Li3Sb (P63/mmc), (11-20) surface, 9.1 Å film
functional: DFT-PBE
CBM depth below vacuum: 3.09 eV
lab value: Li3Sb (hexagonal, P63/mmc): electron affinity = 2.9 eV (n-type)

(100)-oriented antiferrodistortive SrTiO₃ surface, thickness t = 11.1 Å
functional: DFT-r2SCAN
CBM depth below vacuum: 3.58 eV
lab value: SrTiO3 (perovskite, Pm-3m): electron affinity = 4.1 eV (single crystal)

(112̄0)-oriented Hg₂ZnS₂Se surface (P3m1), thickness t = 6.2 Å
functional: DFT-HSE06
CBM depth below vacuum: 4.26 eV

(112̄0)-oriented SrZn₂AsSb surface (P3m1), thickness t = 4.3 Å
functional: DFT-r2SCAN
CBM depth below vacuum: 2.67 eV

(101̄0)-oriented wurtzite MgTe surface, thickness t = 4.0 Å
functional: PW91
CBM depth below vacuum: 3.02 eV

Mo₃S₄Se₂ (Cm), two-dimensional crystal, 1 ML
functional: PBE+D3(BJ)
remark: doubtful
CBM depth below vacuum: 3.71 eV

(100)-oriented LaZnSbO surface (P4/nmm), thickness t = 4.2 Å
functional: DFT-PBE
CBM depth below vacuum: 3.01 eV

Ca3BN3 (P4/mmm), (110) surface, 7.6 Å film
functional: revPBE
CBM depth below vacuum: 1.22 eV

BiSbSTe₂, two-dimensional crystal
functional: DFT-HSE06
remark: doubtful
CBM depth below vacuum: 4.92 eV

(010)-oriented SnSi₂Ge₃ surface (Imm2), 12.0 Å layer with hydrogen surface passivation
functional: SCAN
CBM depth below vacuum: 3.51 eV

(110)-oriented B3 ZnO surface, thickness t = 6.4 Å
functional: DFT (LDA)
CBM depth below vacuum: 4.93 eV
lab value: ZnO (P63mc): electron affinity = 4.35 eV (approximate)

GaSe (P-6m2), sheet, 1 layer
functional: optB86b-vdW
CBM depth below vacuum: 4.03 eV
lab value: GaSe (phase not stated): electron affinity = 3.35 eV

lonsdaleite (C) (P6₃/mmc), (101̄0) surface, 10.8 Å layer with hydrogen surface passivation
functional: DFT-PBEsol
CBM depth below vacuum: 0.86 eV

(110)-oriented ordered PbS₀.₂Se₀.₈ surface (I4/mmm), thickness t = 6.1 Å
functional: DFT-PBEsol
CBM depth below vacuum: 3.23 eV

(112̄0)-oriented ordered GeTe₀.₅Se₀.₅ surface (R3m), thickness t = 8.1 Å
functional: DFT-PBEsol
CBM depth below vacuum: 4.15 eV

(010)-oriented ordered Al₀.₂₅Ga₀.₇₅As surface (Cm), thickness t = 4.0 Å
functional: HSE06@PBE
CBM depth below vacuum: 3.45 eV

(110)-oriented zinc blende GaN surface (F4̄3m), thickness t = 15.9 Å
functional: DFT-PBEsol
CBM depth below vacuum: 4.26 eV
lab value: GaN (wurtzite, P63mc): electron affinity = 4.2 eV

GeSb₂Te₄, two-dimensional crystal
functional: DFT-r2SCAN
remark: doubtful
CBM depth below vacuum: 4.17 eV

(110)-oriented InP surface, thickness t = 12.6 Å
functional: DFT-PBE
CBM depth below vacuum: 4.18 eV
lab value: electron affinity = 4.4 eV ((110) face, derived from the photoelectric threshold)

Ge₆As₅P, two-dimensional crystal
functional: DFT-r2SCAN
remark: doubtful
CBM depth below vacuum: 3.77 eV

(112̄0)-oriented MgHgZnTe₃ surface (P3m1), thickness t = 9.0 Å
functional: HSE06@PBE
CBM depth below vacuum: 3.56 eV

(112̄0)-oriented ordered In₀.₄Ga₀.₂Al₀.₄P surface (R3m), thickness t = 4.0 Å
functional: DFT-PBE
CBM depth below vacuum: 3.66 eV

ordered Mg₀.₅Hg₀.₅I₂ (P2₁/m), two-dimensional crystal, 1 ML
functional: PBE+D3(BJ)
CBM depth below vacuum: 4.21 eV

ordered Sn₀.₅Ge₀.₅S, Al_Sn defect in a sheet, 25% Al doping
functional: HSE06@PBE
remark: doubtful
CBM depth below vacuum: 4.03 eV

(101̄0)-oriented ordered Cs₀.₇₅Rb₀.₂₅Br₀.₅I₀.₅ surface (R3̄m), thickness t = 7.4 Å
functional: PBEsol0
CBM depth below vacuum: 1.30 eV

alpha-V2O5 (Pmmn), (010) surface, 5.8 Å film
functional: DFT-PBEsol
CBM depth below vacuum: 5.07 eV
lab value: V2O5 (Pmmn): electron affinity = 6.46 eV

ordered GeS₀.₅Se₀.₅ (P2₁/m), two-dimensional crystal, thickness of 3 layers
functional: r2SCAN+rVV10
CBM depth below vacuum: 3.57 eV

(112̄0)-oriented ordered MgS₀.₅Se₀.₂₅Te₀.₂₅ surface (P3m1), thickness t = 8.4 Å
functional: DFT-PBEsol
CBM depth below vacuum: 3.35 eV

(100)-oriented ordered Si₀.₅Ge₀.₅ surface (Pmma), 9.9 Å layer with hydrogen surface passivation
functional: HSE03
CBM depth below vacuum: 3.26 eV

GeAs, two-dimensional crystal
functional: DFT-PBE
CBM depth below vacuum: 3.82 eV

PbSnTe2 (C2/m), (010) surface, 9.2 Å film
functional: DFT-PBE
CBM depth below vacuum: 3.88 eV

MoSSe (P3̄m1), two-dimensional crystal, 1 ML
functional: DFT-HSE06
remark: doubtful
CBM depth below vacuum: 3.43 eV